With PBE, we obtain for ZrPbO2I2 (P4mm, No. 99) an average electron effective mass of 0.84 m_0.
With PBE+rVV10L, we obtain for Sn2NiAu (P-3m1, No. 164) (remark: doubtful: it includes the strain energy of another functional's geometry) a formation energy of -0.26 eV per atom.
Calculations on ordered Sn0.25Si0.75O2 (P3m1, No. 156) with PBE yield an atomic volume of 19.8 A^3/atom.
Calculations on AlAgTe2 (P-3m1, No. 164) (+3% equibiaxial strain in (0001)) with PBEsol yield an atomic volume of 25.1 A^3/atom. Experimentally, unstrained AlAgTe2 (I-42d) has a volume of 29.31 Å³/atom (diffraction).
Calculations on Zr2BiLiO6 (P4/mmm, No. 123) with PBE yield a formation energy of -2.38 eV per atom.
Calculations on cubic TaKO3 with r2SCAN yield a bulk modulus B of 209 GPa. Experimentally, it has a bulk modulus of 230 GPa.
Calculations on Sc4GaAlAs6 (P3m1) with PBE yield a calculated minimum vertical band gap of 0.875 eV.
Calculations on rutile SnO2 (P42/mnm) (+1.5% biaxial strain in the (001) plane) with LDA yield a calculated VBM–CBM gap of 1.15 eV. Measurements on unstrained SnO2 (tetragonal, P42/mnm) find a band gap of 3.6 eV.
Calculations on Pt2GaBi (Pmmn) (-1% biaxial strain in the (001) plane) with PET-OMat-S (machine-learned potential) yield an atomic volume of 20.3 A^3/atom.
With PBE, we obtain for ordered Nb0.5Ta0.5Si (Cmmm, No. 65) (remark: doubtful) a mean density of states in a window of roughly ±0.2 eV centred on EF of 0.453 states/eV per atom.
Calculations on Ag2Se (Fm-3m) with PET-OMat-S (machine-learned potential) yield a formation energy of -0.04 eV per atom. In experiments on Ag2Se (P212121), the formation enthalpy is -42.72 kJ/mol (powder, 298.15 K, EMF of solid-state galvanic cells).
Calculations on a nanosheet of FeZn2O6 with vdW-DF-cx yield a mean density of states in a window of roughly ±0.2 eV centred on EF of 1.197 states/eV per atom, a spin polarization near EF of 11.75 % and a highest spin magnetic moment among all atomic sites of 2.158 μB.
Calculations on a nanosheet of GaAgSeTe (same cell size and shape as InGaSeTe) with PBEsol yield a mean density of states in a window of roughly ±0.2 eV centred on EF of 0.583 states/eV per atom.
Calculations on Ta3HfO8 (Pmmm, No. 47) (uniaxial strain ε = -4.5% along [010]) with PBEsol yield a longest O–neighbour distance in the first coordination sphere of 2.095 Å and a ⟨ε⊥⟩ of 1.284 %.
Calculations on FeNaO2 (C2/m, No. 12) (-2% equibiaxial strain in (001)) with AM05 yield a net spin moment of 0.00 μ_B/atom. When unstrained FeNaO2 (R-3m) is measured, the saturation moment per atom is 1.25 μB (in a saturating field, pulsed-field magnetization to 25 T).
Calculations on Ir2PtNiSi4 (Amm2) with PET-OMat-S (machine-learned potential) yield a lowest optical phonon frequency at Γ (imaginary shown as negative) of 88.06 1/cm.
Calculations on Ga3AlP4 (P-4m2) (on the lattice of Ga3AlAs4) with PBE yield a c33 of 85.26 GPa, a c44 of 50.06 GPa, a ν (Hill average) of 0.116, a speed of sound (longitudinal, polycrystalline) of 5.589 km s⁻¹, a polycrystalline transverse sound velocity of 3.684 km s⁻¹ and a Debye temperature from elastic wave velocities of 418.1 K.
Calculations on spherocobaltite (CoCO3) with optB88-vdW yield a net spin moment of 0.00 μ_B/atom.
With PBE, we obtain for SnSi7 (R3m) (+2% biaxial strain in the (0001) plane) a lattice strain Δd/d0 of the (0001) planes of -0.764 %.
Calculations on Ga4B3P7 (Cm) with PBEsol yield an average electron effective mass of 0.33 m_0.
Calculations on FeLi2As2O7 (P-1, No. 2) with PBE+U yield a net spin moment of 0.33 μ_B/atom.
Calculations on ordered Ge0.2Si0.8C (R3m, No. 160) with PET-OMat-S (machine-learned potential) (remark: without LO-TO splitting) yield a maximum zone-center phonon frequency (no LO-TO splitting) of 904 1/cm.
Calculations on AlIn2YO6 (R3, No. 146) (uniaxial strain ε = -0.8% along [0001]) with r2SCAN yield a ⟨ε⊥⟩ of 0.195 %.
With PBE, we obtain for ordered Mg0.5Cd0.5WO4 (P2, No. 3) a density of 7.161 g/cm3, an average distance from each atom to its closest neighbor of 1.911 Å, a cell parameter a of 4.906 Å, a b-axis lattice constant of 5.892 Å, a c of 5.073 Å and a ∠(a, c) of the conventional cell of 91.15 deg.
With PET-MAD-S 1.6 (machine-learned potential), we obtain for InSc2N3 (P-3m1, No. 164) (+2.4% (0001) biaxial strain, out-of-plane dimension fixed) (remark: without LO-TO splitting) a maximum zone-center phonon frequency (no LO-TO splitting) of 609 1/cm.
With r2SCAN, we obtain for Ag2InSn (P-6m2) a mean density of states in a window of roughly ±0.2 eV centred on EF of 0.379 states/eV per atom.
With PBE+D3(BJ), we obtain for ordered AlSe0.5S0.5 (P-6m2, No. 187) a c13 of 10.25 GPa, a c33 of 36.25 GPa and a c44 of 9.17 GPa.
With PBEsol, we obtain for InBNP (P3m1, No. 156) (-0.8% equibiaxial strain in (0001)) a calculated VBM–CBM gap of 0.00 eV.
Calculations on ordered Sn0.5Si0.5O2 (Cmmm, No. 65) (under uniaxial strain of +1.6% in the [100] direction, other dimensions fixed) with GW (G0W0@PBE) yield a calculated VBM–CBM gap of 3.85 eV.
With r2SCAN, we obtain for V3K2O8 (P4bm, No. 100) a highest spin magnetic moment among all atomic sites of 0.950 μB. In the lab, it shows an ordered moment of 0.72 μB (single crystal, for V, 1.6 K, single-crystal neutron diffraction).
With WC, we obtain for Pt2CuIn (P4/mmm) a mean density of states in a window of roughly ±0.2 eV centred on EF of 0.266 states/eV per atom and an average vF of 6.227 10⁵ m/s.
With PBEsol, we obtain for TiTaW2Co12 (Amm2) (+0.75% biaxial strain in the (001) plane) a cell parameter a of 5.061 Å, a b-axis lattice constant of 7.154 Å, a c of 9.999 Å, a density of 11.96 g/cm3, an average distance from each atom to its closest neighbor of 2.487 Å and a minimum first-shell distance around Ti of 2.494 Å.